crystal, symmetry, case, method, remark, average volume per atom [A^3/atom], experiment
Bi₂Na₂S₃Se, Imm2, +0.8% [001] uniaxial strain, PET-OMat-S+D3(BJ) (machine-learned potential), -, 23.7, -
Pb₂SbVO₆, Amm2, +0.75% (100) biaxial strain, PET-MAD-S 1.6 (machine-learned potential), -, 17.5, -
TiZr₂HfN₄, Pmm2, +1% [100] uniaxial strain, GGA-PBE, -, 11.5, -
Ni₂PbO₃, Cmmm, -, LDA, doubtful, 12.8, -
Cd6S3SeTe2, P3m1, +1.5% uniaxial strain along [11-20], PET-OMAD-S (machine-learned potential), -, 28.4, -
ordered In₀.₂Ga₀.₈As, R3m, -, PET-OMat-S (machine-learned potential), -, 25.0, -
AlB2-type ZrB2, P6/mmm, +2.4% uniaxial strain along [11-20], GGA-PBE, -, 10.5, unstrained ZrB2 (P6/mmm): volume = 10.18 Å³/atom (diffraction)
MoHfN₂, P3̄m1, +2% (0001) biaxial strain, PET-OMat-S (machine-learned potential), -, 11.3, -